Computed values

Task: estimate the DFT (PBE) result for ScNbO₄ (space group No. 115).
Answer: theoretical smallest direct gap 2.043 eV
In the lab, ScNbO4 (monoclinic wolframite-type, P2/c) shows a band gap of 4.8 eV (powder, UV-vis diffuse reflectance).

Task: estimate the r2SCAN meta-GGA result for Ga6Al2P7As (space group P3m1).
Answer: lattice constant a 3.865 Å, lattice constant c 25.49 Å, density 3.848 g/cm³ and mean distance to the nearest neighbour 2.370 Å

Q: What does DFT (PBE) give for CdZnO₂ (space group No. 160) (+3% axial strain along [0001] at fixed cross-section) (remark: without LO-TO splitting)?
A: The highest zone-center phonon frequency is 487 cm⁻¹.

Q: What does GW (G₀W₀@PBE) give for Ga₃AlAs₄ (space group No. 156) (+2.4% strain applied along the [0001] axis)?
A: The theoretical band gap is 1.24 eV.
In the lab, Ga0.75Al0.25As (alloy, F-43m) shows a band gap of 1.81 eV (film, 300 K, direct, reflectivity).

Task: estimate the DFT-LDA result for LuBiTi2O6 (space group P4/mmm).
Answer: volume 11.4 Å³ per atom

Task: estimate the DFT (PBE) result for Cd3Ga2O6 (space group R3m).
Answer: volume 13.9 Å³ per atom

Task: estimate the vdW-DF-cx result for Mg₂Zn₃O₅ (space group No. 119).
Answer: theoretical band gap 1.51 eV
As measured, Zn0.6Mg0.4O (alloy, wurtzite, P63mc) has an optical gap of 4.35 eV (film, 298 K, direct-gap plot, excitonic edge, barrier layer, optical transmittance).

Task: estimate the DFT (PBEsol) result for In₂GaAlSe₆ (space group No. 187) (pressure: 1 GPa).
Answer: volume 23.9 Å³ per atom

Task: estimate the HSE06 hybrid DFT result for an atomically thin sheet of VSnSe₄ (remark: doubtful).
Answer: largest spin moment on one atom 1.380 μB

Q: What does GW (G₀W₀@PBE) give for perovskite-type RbNbO3 (space group Amm2) (+2% biaxial strain in the (001) plane)?
A: The theoretical smallest direct gap is 4.308 eV.

Q: What does r²SCAN+D3(BJ) give for chalcopyrite AgInSe₂ (space group No. 122)?
A: The volume is 27.6 Å³ per atom.
In the lab, AgInSe2 (I-42d) shows a volume of 27.27 Å³/atom (diffraction).

Task: estimate the PBE0@PBE result for Ge2SiN4 (space group R3m).
Answer: theoretical smallest direct gap 3.893 eV